Relaxed structures from a DFT study of interstitial Mn in AlSb (F-43m)

They can include metastable forms and reference structures, such as a clean host or a free molecule. Learned potentials proposed many of the starting structures, and made any amorphous part.

A periodic cell (Al27MnSb27, charge +1, atomic moments summing to 3.7 μB), relaxed in r2SCAN+rVV10:
55
Lattice="9.2372 0 -9.2372 0 9.2372 -9.2372 9.2372 9.2372 0" pbc="T T T"
Al 15.385 15.375 -18.452
Sb 10.769 10.748 -16.94
Sb 13.819 13.839 -16.941
Sb 16.921 16.934 -16.934
Al 9.226 12.284 -15.414
Al 12.235 15.306 -15.386
Sb 10.779 7.676 -13.856
Sb 13.837 10.74 -13.865
Sb 16.932 13.824 -13.933
Sb 13.822 16.918 -13.89
Sb 7.716 10.775 -13.818
Sb 10.736 13.793 -13.817
Al 15.422 15.349 -12.368
Al 12.329 6.166 -12.307
Al 9.27 9.225 -12.309
Al 15.341 9.2 -12.305
Al 12.297 12.248 -12.314
Al 6.169 12.305 -12.289
Al 9.214 15.354 -12.292
Al 12.303 18.45 -12.289
Sb 16.979 10.725 -10.862
Sb 10.795 4.555 -10.845
Sb 7.666 7.696 -10.833
Sb 4.617 10.756 -10.778
Sb 13.827 13.862 -10.85
Sb 10.761 16.903 -10.777
Sb 13.836 7.69 -10.719
Sb 10.794 10.733 -10.722
Sb 7.694 13.831 -10.732
Al 9.158 6.044 -9.391
Al 15.49 12.373 -9.416
Al 12.323 15.376 -9.25
Al 6.14 9.199 -9.244
Al 12.336 9.221 -9.157
Al 3.062 12.279 -9.242
Al 9.24 12.279 -9.217
Al 9.233 18.455 -9.243
Sb 7.696 4.586 -7.729
Sb 10.57 7.521 -7.686
Sb 4.614 7.666 -7.702
Sb 7.675 10.742 -7.707
Sb 14.016 10.939 -7.733
Sb 10.786 13.839 -7.71
Mn 12.352 9.148 -6.592
Al 6.196 0.044 -6.162
Al 3.146 3.129 -6.173
Al 6.156 6.123 -6.181
Al 3.069 9.203 -6.169
Al 6.116 12.275 -6.183
Al 9.251 15.395 -6.181
Al 9.123 9.148 -6.144
Sb 10.803 10.712 -4.705
Sb 4.645 4.622 -4.581
Sb 7.641 7.639 -4.569
Al 9.239 12.296 -3.162

A periodic cell (Al27MnSb27, atomic moments summing to 3.3 μB), relaxed in r2SCAN+rVV10 with forces of up to 0.24 eV/Å left:
55
Lattice="9.2372 0 -9.2372 0 9.2372 -9.2372 9.2372 9.2372 0" pbc="T T T"
Sb 13.905 13.854 -16.983
Sb 16.953 16.931 -16.969
Sb 10.767 10.863 -16.941
Al 12.317 9.267 -15.422
Al 15.369 18.413 -15.428
Al 9.123 12.256 -15.315
Sb 10.787 7.699 -13.896
Sb 13.868 10.782 -13.878
Sb 10.741 13.827 -13.864
Sb 16.943 13.85 -13.885
Sb 13.835 16.866 -13.887
Sb 7.65 10.671 -13.822
Al 9.254 9.176 -12.296
Al 6.151 12.291 -12.327
Al 12.318 12.299 -12.337
Al 15.408 15.376 -12.323
Sb 10.805 4.628 -10.846
Sb 13.868 7.699 -10.808
Sb 4.636 10.705 -10.818
Sb 10.781 10.764 -10.796
Sb 16.938 10.785 -10.806
Sb 7.702 13.834 -10.808
Sb 13.854 13.842 -10.791
Sb 10.765 16.927 -10.792
Sb 7.731 7.628 -10.746
Al 12.337 9.236 -9.269
Al 9.244 12.303 -9.259
Al 15.399 12.302 -9.252
Al 12.315 15.388 -9.258
Al 9.311 6.102 -9.192
Al 6.179 9.196 -9.241
Mn 10.826 4.529 -7.654
Sb 7.679 4.603 -7.677
Sb 4.606 7.693 -7.71
Sb 10.796 7.751 -7.706
Sb 7.704 10.765 -7.722
Sb 13.866 10.764 -7.712
Sb 10.784 13.843 -7.72
Al 12.292 6.109 -6.221
Al 6.15 6.157 -6.157
Al 9.234 9.24 -6.171
Al 6.172 12.301 -6.186
Al 12.322 12.304 -6.179
Al 9.247 15.386 -6.187
Sb 4.629 4.599 -4.638
Sb 7.697 7.702 -4.64
Sb 10.784 10.768 -4.639
Al 9.217 6.149 -3.102
Al 3.111 6.165 -3.126
Al 6.166 9.237 -3.102
Al 12.303 9.192 -3.121
Al 9.244 12.304 -3.111
Al 3.151 3.079 -0.104
Al 6.181 6.157 -0.054
Al 0.009 0.029 -0.021

A periodic cell (Al27MnSb27, atomic moments summing to 3.3 μB), relaxed in r2SCAN+rVV10 with forces of up to 0.29 eV/Å left:
55
Lattice="9.2372 0 -9.2372 0 9.2372 -9.2372 9.2372 9.2372 0" pbc="T T T"
Sb 10.747 10.755 -16.877
Sb 13.78 13.96 -16.939
Sb 16.888 16.939 -16.925
Al 15.276 12.306 -15.452
Al 9.202 12.291 -15.355
Al 18.396 15.356 -15.407
Al 12.227 9.157 -15.3
Sb 16.834 13.818 -13.886
Sb 10.694 7.614 -13.812
Sb 7.652 10.756 -13.841
Sb 13.778 10.768 -13.835
Sb 10.721 13.862 -13.838
Sb 13.789 16.943 -13.842
Al 12.28 6.113 -12.282
Al 9.185 9.215 -12.303
Al 15.347 9.231 -12.308
Al 12.241 12.304 -12.303
Al 18.39 12.304 -12.327
Al 15.314 15.366 -12.333
Sb 10.695 4.593 -10.769
Sb 7.646 7.644 -10.794
Sb 13.799 7.7 -10.777
Sb 4.574 10.786 -10.784
Sb 10.722 10.758 -10.771
Sb 16.887 10.764 -10.756
Sb 13.798 13.84 -10.765
Sb 7.646 13.862 -10.772
Sb 10.722 16.93 -10.769
Al 6.144 9.209 -9.285
Al 9.187 12.307 -9.256
Al 12.256 3.111 -9.228
Al 9.178 6.138 -9.21
Al 15.358 6.178 -9.246
Al 12.261 9.226 -9.226
Al 18.445 9.233 -9.215
Al 15.343 12.303 -9.225
Al 12.26 15.391 -9.232
Mn 4.482 10.942 -7.759
Sb 7.657 4.587 -7.676
Sb 4.568 7.716 -7.686
Sb 10.701 7.705 -7.691
Sb 7.645 10.781 -7.721
Sb 13.803 10.764 -7.688
Sb 10.725 13.84 -7.697
Al 9.164 9.238 -6.157
Al 12.263 12.303 -6.151
Al 6.116 6.14 -6.15
Al 12.233 6.183 -6.135
Al 15.342 9.227 -6.144
Sb 4.573 4.598 -4.609
Sb 7.639 7.696 -4.615
Sb 10.711 10.774 -4.616
Al 6.133 3.064 -3.07
Al 9.178 6.158 -3.073
Al 12.25 9.236 -3.066

A periodic cell (Al27MnSb27, charge +2, atomic moments summing to 4.5 μB), relaxed in r2SCAN+rVV10:
55
Lattice="9.2372 0 -9.2372 0 9.2372 -9.2372 9.2372 9.2372 0" pbc="T T T"
Sb 10.757 10.773 -16.934
Sb 13.84 13.859 -16.922
Sb 16.928 16.95 -16.929
Al 9.231 6.186 -15.406
Al 12.279 9.23 -15.409
Sb 10.767 7.698 -13.839
Sb 7.682 10.795 -13.843
Sb 13.843 10.78 -13.845
Sb 10.772 13.865 -13.849
Mn 13.85 13.879 -13.843
Sb 16.921 13.86 -13.841
Sb 13.841 16.948 -13.842
Al 9.237 3.06 -12.279
Al 12.312 6.162 -12.312
Al 15.408 9.231 -12.28
Al 9.229 9.251 -12.342
Al 6.23 6.251 -12.227
Al 12.239 12.253 -12.241
Sb 10.77 4.637 -10.773
Sb 13.838 7.699 -10.77
Sb 4.615 10.798 -10.773
Sb 16.931 10.774 -10.758
Sb 7.681 13.864 -10.771
Sb 13.849 13.863 -10.775
Sb 10.766 16.947 -10.765
Sb 7.74 7.763 -10.71
Sb 10.727 10.748 -10.728
Al 6.173 3.063 -9.22
Al 12.277 3.061 -9.238
Al 9.226 6.128 -9.225
Al 3.048 6.184 -9.222
Al 15.405 6.186 -9.232
Al 12.341 9.25 -9.229
Al 18.465 9.235 -9.23
Al 6.107 9.25 -9.221
Al 9.227 12.359 -9.227
Sb 7.684 4.629 -7.682
Sb 4.61 7.696 -7.68
Sb 10.714 7.759 -7.738
Sb 7.725 10.748 -7.727
Sb 13.842 10.794 -7.683
Sb 10.771 13.864 -7.681
Al 6.169 0.018 -6.168
Al 9.222 3.062 -6.172
Al 12.23 6.247 -6.226
Al 6.213 12.252 -6.213
Al 3.077 3.098 -6.144
Al 6.145 6.159 -6.143
Al 9.222 9.25 -6.11
Sb 4.609 4.633 -4.608
Sb 7.682 7.698 -4.61
Sb 10.774 10.797 -4.615
Al 6.145 3.098 -3.076
Al 3.046 0.023 -3.045
Al 9.222 6.185 -3.046

A periodic cell (Al64MnSb64, atomic moments summing to 3.3 μB), relaxed in r2SCAN+rVV10:
129
Lattice="-12.3163 0 12.3163 0 12.3163 12.3163 -12.3163 12.3163 0" pbc="T T T"
Al -0.007 0.015 0.007
Al -3.073 0.016 3.074
Al -6.155 3.087 3.076
Al -12.318 9.242 3.078
Al -6.173 9.233 3.082
Al -9.238 12.322 3.082
Sb -4.618 4.629 4.617
Sb -7.712 7.692 4.62
Sb -10.777 10.785 4.619
Sb -13.85 13.868 4.618
Al -6.141 0.022 6.143
Al -3.077 3.086 6.154
Al -6.161 6.16 6.158
Al -9.238 9.243 6.156
Al -3.084 9.233 6.173
Al -12.312 12.324 6.157
Al -12.323 18.463 6.168
Sb -7.702 4.621 7.693
Sb -10.773 7.693 7.684
Sb -4.624 7.691 7.709
Sb -13.855 10.77 7.681
Sb -7.698 10.784 7.696
Sb -16.924 13.866 7.695
Sb -10.764 13.868 7.693
Sb -13.863 16.93 7.708
Al -12.318 3.086 9.24
Al -6.166 3.074 9.231
Al -9.237 6.159 9.235
Al -12.312 9.234 9.223
Al -6.158 9.243 9.237
Al -15.411 12.289 9.223
Al -9.237 12.32 9.236
Al -3.085 12.323 9.239
Al -12.338 15.367 9.232
Al -15.399 18.47 9.248
Al -9.252 0.02 9.254
Al -9.316 18.447 9.311
Al -12.321 21.552 9.267
Sb -10.779 4.629 10.777
Sb -13.854 7.697 10.76
Sb -7.686 7.692 10.771
Sb -16.955 10.737 10.755
Sb -10.771 10.769 10.771
Sb -4.62 10.783 10.777
Sb -13.873 13.825 10.773
Sb -20.018 13.866 10.788
Sb -7.693 13.868 10.763
Sb -16.937 16.918 10.776
Sb -10.81 16.882 10.809
Sb -13.863 20.012 10.789
Al -15.394 3.091 12.318
Al -9.242 3.087 12.318
Al -12.314 6.168 12.315
Al -15.4 9.224 12.31
Al -9.222 9.234 12.312
Al -3.078 9.241 12.318
Al -18.488 12.288 12.299
Al -12.315 12.301 12.315
Al -6.157 12.324 12.312
Al -15.398 15.378 12.314
Al -9.233 15.367 12.336
Al -18.465 18.47 12.314
Al -12.328 18.47 12.327
Al -6.168 18.466 12.319
Al -9.268 21.553 12.319
Sb -16.939 13.825 13.839
Sb -4.618 13.867 13.85
Sb -20.005 16.931 13.85
Sb -16.924 20.012 13.849
Sb -13.856 4.635 13.856
Sb -16.95 7.698 13.855
Sb -10.76 7.699 13.856
Sb -20.03 10.769 13.856
Sb -13.855 10.761 13.855
Sb -7.68 10.77 13.855
Sb -10.773 13.826 13.873
Sb -23.094 13.868 13.863
Sb -13.857 16.919 13.856
Sb -7.708 16.931 13.858
Sb -10.79 20.012 13.862
Sb -13.858 23.104 13.857
Al -12.318 3.092 15.395
Al -15.397 6.168 15.397
Al -12.311 9.224 15.401
Al -15.396 12.301 15.395
Al -9.223 12.29 15.41
Al -18.48 15.367 15.374
Al -12.315 15.378 15.397
Al -21.542 18.467 15.392
Al -15.385 18.472 15.385
Al -9.248 18.469 15.395
Al -18.445 21.552 15.393
Sb -16.94 10.768 16.94
Sb -13.839 13.825 16.939
Sb -20.02 13.867 16.948
Sb -7.694 13.864 16.924
Sb -16.903 16.882 16.901
Sb -10.777 16.919 16.934
Sb -23.096 16.953 16.931
Sb -19.986 20.007 16.917
Sb -13.849 20.012 16.922
Sb -16.926 23.109 16.926
Sb -13.857 7.698 16.95
Sb -10.755 10.739 16.955
Al -18.398 18.447 18.399
Al -15.392 21.553 18.444
Al -18.474 12.319 18.474
Al -12.3 12.288 18.488
Al -21.553 15.431 18.475
Al -15.374 15.368 18.479
Al -9.235 15.387 18.477
Al -12.313 18.47 18.463
Al -21.52 21.538 18.515
Sb -13.858 10.77 20.031
Sb -16.949 13.869 20.018
Sb -10.787 13.862 20.018
Sb -13.85 16.932 20.003
Sb -20.014 17.012 20.013
Sb -23.119 20.004 20.04
Sb -16.914 20.007 19.984
Mn -20.013 20.068 20.016
Sb -20.015 23.178 20.012
Al -15.391 18.466 21.543
Al -18.512 21.539 21.516
Al -18.475 15.431 21.552
Sb -13.862 13.867 23.093
Sb -16.931 16.952 23.096
Sb -20.045 20.006 23.113
Sb -23.104 23.109 23.102

A periodic cell (Al64MnSb64, charge +1, atomic moments summing to 3.8 μB), relaxed in r2SCAN+rVV10 with forces of up to 0.16 eV/Å left:
129
Lattice="-12.3163 0 12.3163 0 12.3163 12.3163 -12.3163 12.3163 0" pbc="T T T"
Al -3.068 3.076 0.011
Al -6.14 6.141 0.005
Al -3.072 0.02 3.073
Al -6.154 3.095 3.078
Al -0.01 3.079 3.069
Al -9.238 6.168 3.08
Al -6.165 9.241 3.077
Al -12.318 9.25 3.077
Al -9.246 12.322 3.079
Sb -4.618 4.632 4.62
Sb -7.7 7.707 4.62
Sb -10.776 10.78 4.619
Sb -13.856 13.869 4.622
Al -6.138 0.034 6.131
Al -12.316 12.321 6.149
Al -9.236 3.094 6.158
Al -3.075 3.097 6.155
Al -12.313 6.167 6.154
Al -6.157 6.17 6.158
Al -9.234 9.247 6.161
Al -3.076 9.241 6.165
Al -6.156 12.31 6.162
Al -9.246 15.393 6.153
Sb -7.698 4.632 7.696
Sb -10.776 7.705 7.694
Sb -4.617 7.706 7.7
Sb -13.857 10.778 7.688
Sb -7.693 10.778 7.707
Sb -10.773 13.849 7.7
Sb -16.933 13.875 7.696
Sb -13.85 16.95 7.699
Al -12.317 3.093 9.241
Al -6.159 3.096 9.235
Al -9.237 6.169 9.237
Al -3.077 6.169 9.239
Al -12.318 9.239 9.23
Al -6.153 9.241 9.244
Al -18.48 9.262 9.227
Al -15.402 12.316 9.219
Al -9.238 12.31 9.243
Al -3.076 12.313 9.248
Al -12.337 15.374 9.222
Al -6.149 15.392 9.248
Al -9.263 0.035 9.257
Al -15.388 6.135 9.252
Al -9.286 18.409 9.317
Sb -10.775 4.631 10.776
Sb -13.856 7.701 10.771
Sb -7.696 7.705 10.778
Sb -16.948 10.782 10.764
Sb -10.78 10.771 10.778
Sb -4.613 10.773 10.787
Sb -13.868 13.844 10.773
Sb -7.696 13.848 10.778
Sb -20.015 13.876 10.778
Sb -16.933 16.946 10.778
Sb -10.822 16.884 10.816
Sb -13.848 20.022 10.774
Al -12.323 0.019 12.323
Al -9.24 3.097 12.32
Al -12.312 6.165 12.317
Al -6.156 6.168 12.317
Al -15.406 9.233 12.303
Al -9.233 9.24 12.319
Al -18.492 12.317 12.309
Al -12.321 12.311 12.311
Al -6.15 12.314 12.323
Al -15.405 15.39 12.308
Al -9.223 15.378 12.332
Al -12.331 18.483 12.329
Al -15.388 21.559 12.325
Al -9.259 21.569 12.319
Sb -13.87 10.775 13.843
Sb -16.94 13.845 13.845
Sb -13.861 16.92 13.849
Sb -13.856 4.633 13.856
Sb -16.937 7.705 13.855
Sb -10.767 7.7 13.863
Sb -20.024 10.779 13.854
Sb -7.693 10.773 13.865
Sb -23.09 13.868 13.855
Sb -10.787 13.852 13.854
Sb -4.623 13.866 13.858
Sb -7.701 16.944 13.856
Sb -20.012 16.95 13.861
Sb -16.938 20.021 13.864
Sb -10.783 20.019 13.858
Sb -13.854 23.107 13.857
Al -15.394 6.166 15.4
Al -12.333 9.23 15.378
Al -15.404 12.31 15.392
Al -9.225 12.332 15.384
Al -18.491 15.374 15.376
Al -12.315 15.398 15.397
Al -21.562 18.467 15.411
Al -15.382 18.482 15.379
Al -18.465 21.565 15.412
Sb -13.849 7.702 16.945
Sb -16.935 10.771 16.936
Sb -10.816 10.814 16.897
Sb -13.858 13.85 16.924
Sb -20.014 13.851 16.942
Sb -7.7 13.876 16.927
Sb -23.098 16.922 16.931
Sb -16.894 16.883 16.89
Sb -10.777 16.942 16.93
Sb -13.853 20.018 16.927
Sb -16.927 23.114 16.928
Sb -20.01 20.013 16.976
Al -9.272 9.338 18.44
Al -18.392 18.408 18.427
Al -12.327 12.333 18.487
Al -15.38 15.376 18.488
Al -24.617 18.469 18.467
Al -15.392 21.568 18.451
Sb -13.847 10.775 20.021
Sb -16.935 13.849 20.018
Sb -10.783 13.876 20.012
Sb -13.852 16.94 20.007
Sb -20.013 16.955 20.016
Sb -23.052 20.014 20.018
Sb -16.91 19.996 19.999
Mn -19.987 20.08 20.035
Sb -20.025 23.166 20.002
Al -24.617 21.566 21.564
Sb -13.854 13.866 23.089
Sb -16.926 16.921 23.102
Sb -20.028 19.999 23.114
Sb -23.099 23.113 23.1

A periodic cell (Al64MnSb64, charge -1, atomic moments summing to 3.7 μB), relaxed in r2SCAN+rVV10:
129
Lattice="-12.3163 0 12.3163 0 12.3163 12.3163 -12.3163 12.3163 0" pbc="T T T"
Al -9.249 9.259 0.01
Al -12.268 12.261 0.048
Al -10.515 11.045 1.8
Al -6.156 9.226 3.072
Al -12.305 9.258 3.065
Al -12.319 15.387 3.084
Sb -4.624 4.619 4.609
Sb -7.712 7.69 4.602
Sb -13.867 13.838 4.609
Sb -10.751 10.802 4.662
Al -3.083 3.073 6.144
Al -6.165 6.162 6.145
Al -12.316 6.158 6.17
Al -15.383 9.23 6.168
Al -9.24 9.226 6.159
Al -12.326 12.31 6.164
Al -12.309 18.455 6.155
Sb -7.697 4.616 7.685
Sb -10.765 7.687 7.709
Sb -4.626 7.699 7.688
Sb -13.855 10.776 7.712
Sb -7.695 10.781 7.68
Sb -16.935 13.849 7.688
Sb -10.773 13.859 7.683
Sb -13.867 16.93 7.691
Al -6.164 3.071 9.228
Al -15.384 6.148 9.244
Al -9.226 6.153 9.242
Al -3.082 6.165 9.231
Al -18.465 9.23 9.245
Al -12.307 9.232 9.242
Al -6.166 9.245 9.222
Al -15.39 12.32 9.239
Al -9.238 12.314 9.222
Al -12.311 15.394 9.222
Al -12.308 3.066 9.253
Sb -10.761 4.615 10.776
Sb -13.843 7.689 10.784
Sb -7.682 7.695 10.778
Sb -16.921 10.778 10.773
Sb -10.765 10.774 10.78
Sb -4.625 10.777 10.757
Sb -20.019 13.84 10.762
Sb -13.853 13.869 10.777
Sb -7.699 13.851 10.766
Sb -16.938 16.931 10.763
Sb -10.775 16.933 10.76
Sb -13.859 20.02 10.77
Al -15.373 3.068 12.317
Al -12.305 6.144 12.323
Al -18.462 6.157 12.312
Al -15.392 9.229 12.315
Al -9.228 9.229 12.32
Al -3.125 9.22 12.304
Al -18.469 12.309 12.305
Al -12.322 12.31 12.312
Al -6.157 12.314 12.307
Al -21.547 15.386 12.312
Al -15.409 15.393 12.319
Al -9.24 15.393 12.304
Al -12.329 18.446 12.302
Al -18.477 18.455 12.322
Sb -10.782 13.854 13.848
Sb -4.625 13.861 13.847
Sb -7.697 16.933 13.841
Sb -10.79 19.971 13.84
Sb -13.927 23.07 13.845
Sb -13.852 4.616 13.868
Sb -16.924 7.687 13.861
Sb -10.767 7.688 13.862
Sb -19.971 10.805 13.882
Sb -13.855 10.767 13.859
Sb -7.687 10.771 13.858
Sb -23.044 13.895 13.904
Sb -16.948 13.858 13.856
Sb -20.003 16.913 13.861
Sb -13.872 16.932 13.855
Sb -16.94 19.988 13.862
Al -15.386 6.156 15.398
Al -12.314 9.225 15.399
Al -15.409 12.309 15.389
Al -9.24 12.31 15.388
Al -3.111 12.305 15.39
Al -18.438 15.421 15.428
Al -12.326 15.393 15.39
Al -6.163 15.399 15.383
Al -21.549 18.45 15.398
Al -15.369 18.493 15.414
Al -9.249 18.454 15.383
Al -18.472 21.538 15.399
Mn -21.39 12.455 15.565
Sb -13.853 7.693 16.948
Sb -16.952 10.779 16.934
Sb -10.772 10.766 16.936
Sb -13.863 13.846 16.927
Sb -7.7 13.854 16.924
Sb -23.086 16.914 16.944
Sb -10.789 16.932 16.933
Sb -16.892 16.959 16.945
Sb -20.01 19.994 16.937
Sb -13.832 20.025 16.943
Sb -16.938 23.077 16.946
Sb -19.89 13.964 17.055
Al -15.409 9.243 18.463
Al -18.433 12.342 18.513
Al -12.321 12.309 18.47
Al -6.161 12.309 18.467
Al -21.518 15.421 18.508
Al -15.383 15.392 18.485
Al -9.243 15.397 18.464
Al -18.459 18.469 18.486
Al -21.549 21.538 18.474
Sb -13.873 10.777 20.003
Sb -10.779 13.857 20
Sb -13.839 16.924 20.026
Sb -23.086 19.99 20.007
Sb -16.921 20.012 20.024
Sb -20.002 23.079 20.007
Sb -16.886 13.854 20.058
Sb -20 16.962 20.052
Al -12.326 9.222 21.506
Al -9.24 12.305 21.52
Al -15.357 12.325 21.588
Al -18.458 15.395 21.559
Al -21.534 18.493 21.576
Sb -23.101 23.072 23.021
Sb -13.811 13.835 23.132
Sb -16.919 16.925 23.105
Sb -20.005 20.026 23.112

A periodic cell (Al64MnSb64, atomic moments summing to 3.2 μB), relaxed in r2SCAN+rVV10 with forces of up to 0.15 eV/Å left:
129
Lattice="-12.3163 0 12.3163 0 12.3163 12.3163 -12.3163 12.3163 0" pbc="T T T"
Al -3.074 0.018 3.074
Al -6.161 3.09 3.077
Al -3.083 6.165 3.082
Al -12.319 9.244 3.077
Al -6.167 9.237 3.078
Sb -4.62 4.625 4.619
Sb -7.703 7.696 4.617
Sb -10.779 10.785 4.616
Sb -13.855 13.872 4.62
Al -6.143 0.012 6.143
Al -3.081 3.089 6.161
Al -6.163 6.158 6.159
Al -9.239 9.242 6.154
Al -3.08 9.235 6.167
Al -12.314 12.327 6.155
Al -12.315 18.474 6.158
Sb -7.702 4.612 7.692
Sb -10.776 7.697 7.691
Sb -4.622 7.695 7.701
Sb -13.852 10.776 7.686
Sb -7.698 10.779 7.696
Sb -16.931 13.858 7.695
Sb -10.767 13.866 7.692
Sb -13.854 16.938 7.7
Al -12.318 3.09 9.235
Al -6.163 3.074 9.235
Al -15.393 6.157 9.237
Al -9.236 6.157 9.232
Al -12.315 9.236 9.229
Al -6.157 9.242 9.239
Al -15.41 12.294 9.228
Al -9.234 12.322 9.234
Al -12.339 15.369 9.232
Al -15.399 18.472 9.242
Al -9.254 0.014 9.253
Al -9.313 18.452 9.31
Al -12.324 21.557 9.262
Sb -10.776 4.624 10.775
Sb -13.852 7.698 10.77
Sb -7.693 7.694 10.774
Sb -16.958 10.743 10.753
Sb -10.767 10.77 10.768
Sb -4.618 10.785 10.778
Sb -13.864 13.822 10.778
Sb -20.017 13.857 10.783
Sb -7.692 13.865 10.766
Sb -16.935 16.925 10.778
Sb -10.814 16.884 10.813
Sb -13.863 20.01 10.788
Al -12.323 0.017 12.321
Al -15.393 3.092 12.318
Al -9.235 3.089 12.316
Al -12.312 6.165 12.313
Al -15.405 9.224 12.306
Al -9.228 9.236 12.315
Al -3.079 9.244 12.318
Al -18.482 12.294 12.303
Al -12.316 12.29 12.318
Al -6.155 12.327 12.315
Al -15.402 15.371 12.311
Al -9.232 15.368 12.336
Al -18.47 18.472 12.315
Al -12.333 18.467 12.332
Al -9.261 21.556 12.321
Sb -16.934 13.823 13.849
Sb -13.855 4.634 13.856
Sb -16.943 7.697 13.857
Sb -10.77 7.698 13.852
Sb -13.855 10.747 13.856
Sb -20.027 10.776 13.858
Sb -7.686 10.775 13.853
Sb -10.777 13.823 13.864
Sb -23.093 13.871 13.856
Sb -4.619 13.873 13.854
Sb -20.01 16.937 13.858
Sb -13.858 16.901 13.856
Sb -7.702 16.939 13.851
Sb -16.924 20.01 13.851
Sb -10.789 20.01 13.86
Sb -13.857 23.104 13.856
Al -12.319 3.091 15.393
Al -9.238 6.157 15.395
Al -12.306 9.224 15.406
Al -21.558 12.327 15.397
Al -15.394 12.29 15.395
Al -9.228 12.293 15.41
Al -18.48 15.37 15.375
Al -12.312 15.371 15.399
Al -15.382 18.467 15.382
Al -9.244 18.471 15.396
Al -18.451 21.557 15.39
Sb -13.859 7.697 16.942
Sb -16.943 10.768 16.942
Sb -13.849 13.824 16.934
Sb -20.019 13.865 16.944
Sb -7.693 13.857 16.927
Sb -23.095 16.943 16.932
Sb -16.903 16.887 16.902
Sb -10.78 16.924 16.932
Sb -19.987 20.002 16.912
Sb -13.851 20.01 16.923
Sb -16.923 23.104 16.924
Sb -10.754 10.742 16.959
Al -18.403 18.46 18.403
Al -18.476 12.321 18.475
Al -12.304 12.293 18.482
Al -21.549 15.429 18.478
Al -15.375 15.371 18.479
Al -9.239 15.384 18.473
Al -12.315 18.472 18.468
Al -21.522 21.536 18.506
Al -15.389 21.557 18.451
Sb -13.86 10.775 20.026
Sb -16.944 13.866 20.018
Sb -10.787 13.857 20.018
Sb -13.858 16.938 20.009
Sb -20.014 17.011 20.016
Sb -23.114 20.002 20.045
Sb -16.91 20 19.985
Mn -20.013 20.063 20.017
Sb -20.015 23.167 20.016
Al -18.477 15.428 21.55
Al -18.503 21.535 21.52
Al -15.398 12.327 21.558
Sb -13.858 13.872 23.093
Sb -16.932 16.944 23.094
Sb -20.045 20.001 23.11
Sb -23.103 23.104 23.104
Al -18.475 18.474 24.629

A periodic cell (Al64MnSb64, charge +2, atomic moments summing to 4.4 μB), relaxed in r2SCAN+rVV10:
129
Lattice="-12.3163 0 12.3163 0 12.3163 12.3163 -12.3163 12.3163 0" pbc="T T T"
Al -6.157 3.08 3.098
Al -9.234 6.163 3.098
Sb -4.617 4.635 4.617
Sb -7.685 7.708 4.617
Sb -10.756 10.764 4.604
Sb -13.867 13.874 4.607
Al -12.396 12.234 6.079
Al -6.161 0.009 6.164
Al -9.234 3.087 6.17
Al -3.096 3.081 6.156
Al -12.309 6.159 6.166
Al -6.159 6.163 6.16
Al -9.239 9.221 6.161
Sb -7.694 4.628 7.695
Sb -10.767 7.689 7.706
Sb -4.615 7.708 7.685
Sb -13.869 10.764 7.719
Sb -7.682 10.765 7.684
Sb -10.819 13.813 7.654
Sb -16.943 13.868 7.7
Sb -13.866 16.951 7.681
Al -9.237 0.018 9.237
Al -12.304 3.088 9.238
Al -6.168 3.087 9.235
Al -15.378 6.161 9.241
Al -9.231 6.151 9.241
Al -3.095 6.163 9.233
Al -12.312 9.22 9.235
Al -6.16 9.22 9.24
Al -18.478 9.261 9.236
Al -9.238 12.248 9.236
Al -15.413 12.325 9.232
Al -12.383 15.396 9.236
Mn -9.249 15.396 9.242
Sb -10.777 4.629 10.777
Sb -13.858 7.708 10.788
Sb -7.695 7.689 10.778
Sb -16.937 10.788 10.782
Sb -10.79 10.764 10.792
Sb -4.605 10.765 10.756
Sb -13.865 13.844 10.791
Sb -7.657 13.815 10.817
Sb -20.014 13.866 10.774
Sb -16.94 16.939 10.767
Sb -10.821 16.982 10.821
Sb -13.866 20.028 10.756
Al -12.315 0.006 12.31
Al -15.378 3.08 12.316
Al -9.24 3.085 12.302
Al -18.465 6.171 12.326
Al -12.314 6.162 12.312
Al -15.398 9.249 12.317
Al -9.233 9.219 12.314
Al -21.555 9.262 12.313
Al -18.479 12.331 12.31
Al -12.323 12.309 12.326
Al -15.413 15.403 12.308
Al -18.475 18.469 12.314
Al -15.399 21.55 12.329
Al -6.081 12.236 12.393
Al -9.237 15.397 12.384
Al -12.4 18.555 12.399
Sb -23.093 13.864 13.841
Sb -20.022 16.936 13.844
Sb -13.85 23.097 13.847
Sb -13.857 4.634 13.854
Sb -16.931 7.712 13.859
Sb -10.788 7.706 13.857
Sb -20.008 10.789 13.852
Sb -13.862 10.781 13.863
Sb -7.718 10.766 13.87
Sb -10.79 13.845 13.869
Sb -16.935 13.859 13.852
Sb -4.608 13.875 13.867
Sb -13.87 16.913 13.871
Sb -7.683 16.951 13.868
Sb -16.944 20.007 13.857
Sb -10.756 20.028 13.866
Al -12.317 3.079 15.374
Al -15.395 6.168 15.394
Al -9.239 6.16 15.375
Al -18.474 9.25 15.392
Al -12.315 9.249 15.397
Al -21.56 12.324 15.375
Al -15.395 12.33 15.394
Al -9.231 12.326 15.415
Al -18.482 15.401 15.373
Al -12.308 15.404 15.416
Al -15.396 18.485 15.4
Al -18.467 21.554 15.4
Al -12.33 21.551 15.397
Al -15.396 24.619 15.395
Sb -13.859 7.711 16.929
Sb -16.927 10.783 16.926
Sb -10.783 10.789 16.937
Sb -20 13.842 16.92
Sb -13.855 13.861 16.936
Sb -7.698 13.866 16.947
Sb -23.107 16.949 16.921
Sb -16.925 16.911 16.923
Sb -10.768 16.941 16.945
Sb -20.037 20.024 16.927
Sb -13.852 20.009 16.947
Sb -16.943 23.099 16.943
Al -21.555 15.394 18.404
Al -18.398 18.549 18.397
Al -12.325 6.17 18.462
Al -15.392 9.25 18.472
Al -9.236 9.261 18.477
Al -18.466 12.309 18.465
Al -12.312 12.332 18.479
Al -15.376 15.404 18.482
Al -15.4 21.553 18.468
Sb -13.854 10.79 20.007
Sb -16.923 13.844 19.999
Sb -10.775 13.866 20.015
Sb -13.847 16.941 20.022
Sb -19.977 16.974 19.974
Sb -23.108 20.028 20
Sb -16.928 20.024 20.037
Sb -20.018 23.108 20.018
Al -12.315 9.261 21.554
Al -15.377 12.325 21.558
Al -18.408 15.396 21.554
Al -21.555 18.546 21.554
Sb -13.845 13.867 23.089
Sb -16.924 16.95 23.108
Sb -20.001 20.029 23.107
Sb -23.089 23.108 23.087
